Simulation summary

Calculations on orthorhombic ordered BaZr0.5Ti0.5O3 (Pmm2) with PET-OMat-S (machine-learned potential) yield a mean atomic volume of 14 Å³ per atom. With GGA-PBEsol, we obtain for tetragonal O7Ru2Sr3 (I4/mmm) a mean atomic volume of 13 Å³ per atom. Measurements on it find a volume of 12.96 Å³/atom (diffraction). Calculations on NaTe2O6 (Fd-3m) with MACE-MPA-0 (machine-learned potential) yield a mean atomic volume of 16 Å³ per atom. Calculations on trigonal Mn7Nb2Ti3 (P-3m1) with GGA-PBE yield a mean atomic volume of 13 Å³ per atom. With PET-OMat-S (machine-learned potential), we obtain for Hf2Zr5CN6 (Cm) (-2.4% biaxial strain in the (001) plane) a mean atomic volume of 12 Å³ per atom. With GGA-PBE, we obtain for monoclinic ordered Ge0.5Si0.5O2 (C2) (uniaxially strained by +2.4% along [100]) a mean atomic volume of 17 Å³ per atom. With GGA-PBE, we obtain for orthorhombic Mo3Ti2V3 (Pmm2) a mean atomic volume of 15 Å³ per atom. Calculations on hexagonal Ca2HSb (P-6m2) (pressure: 6 GPa) with SCAN yield a mean atomic volume of 29 Å³ per atom. Calculations on monoclinic As3B7InP5 (Cm) with GGA-PBE yield a mean atomic volume of 14 Å³ per atom. With MACE-MPA-0 (machine-learned potential), we obtain for trigonal C3N3NbTi5 (P3m1) a mean atomic volume of 10 Å³ per atom. With GGA-PBE, we obtain for monoclinic HfMo2N4W (P2/m) (+1% biaxial strain parallel to (100)) a mean atomic volume of 11 Å³ per atom. Calculations on orthorhombic Co2Rh2Ru2TaTi (Pmmm) (-1.2% biaxial strain parallel to (001)) with PET-OMAD-S (machine-learned potential) yield a mean atomic volume of 13 Å³ per atom. Calculations on LiCoOSe (R3m) (at 3 GPa) with PBE+U yield a mean atomic volume of 12 Å³ per atom. With DFT-LDA, we obtain for Ba2ZrHfO6 (P4/mmm) a mean atomic volume of 14 Å³ per atom. With GGA-PBE, we obtain for monoclinic Mo2NiP (C2/m) a mean atomic volume of 13 Å³ per atom. Calculations on TaNbO5 (Pmn21) with GGA-PBEsol yield a mean atomic volume of 14 Å³ per atom. With r²SCAN, we obtain for rhombohedral BiLaO6Ti2 (R32) a mean atomic volume of 12 Å³ per atom. Calculations on SnGe7 (Cm) (+2% biaxial strain in the (001) plane) with GGA-PBE yield a mean atomic volume of 26 Å³ per atom. With PET-OMat-S (machine-learned potential), we obtain for R-phase BiFeO3 a mean atomic volume of 13 Å³ per atom. Experiment gives BiFeO3 (R3c) a volume of 12.40 Å³/atom (10 K, diffraction). Calculations on rhombohedral ordered Ta0.5Nb0.5C (R-3m) with GGA-PBEsol yield a mean atomic volume of 11 Å³ per atom. With PET-OMat-S (machine-learned potential), we obtain for B20 NiSi (P213) (+2% uniaxial strain along [001]) a mean atomic volume of 11 Å³ per atom. Measurements on unstrained NiSi (Pnma) find a volume of 12.10 Å³/atom (diffraction). With MACE-MPA-0 (machine-learned potential), we obtain for FeB-type SiTi (Pnma) a mean atomic volume of 15 Å³ per atom. Calculations on tetragonal CN8Si5 (I-4) with GFN1-xTB (tight binding) yield a mean atomic volume of 9 Å³ per atom. Calculations on tetragonal ordered In0.25Sc0.75N (P4/mmm) with PET-OMat-S (machine-learned potential) yield a mean atomic volume of 12 Å³ per atom.